Simulation summary

trigonal VHf2Se6 (P-3m1, no. 164) was studied in LDA, where its near-Fermi-level density of states (DOS, window half-width ≈ 0.2 eV) equals 0.311 states/eV per atom, its electron spin polarization in an energy window around EF equals 56.80 % and its largest single-site spin moment (m_max) equals 1.202 Bohr magnetons. Within PBE, rhombohedral ordered Cd0.5Zn0.5O (R3m, no. 160) (+1% biaxial strain in the (0001) plane) is found to have a strain component in the direction normal to (0001) of -0.826 %. trigonal SnSi5C6 (P3m1, no. 156) (-1.2% biaxial strain in the (10-10) plane) was studied in r²SCAN, where its calculated energy gap equals 0.88 eV. orthorhombic Ba2ScTaO6 (Amm2, no. 38) (+1% uniaxial strain along [010]) was studied in PBE, where its calculated lowest direct band-gap energy E_dir equals 1.839 eV. Experimentally, unstrained Ba2ScTaO6 (Fm-3m) has a band gap of 4.66 eV (powder, diffuse reflectance).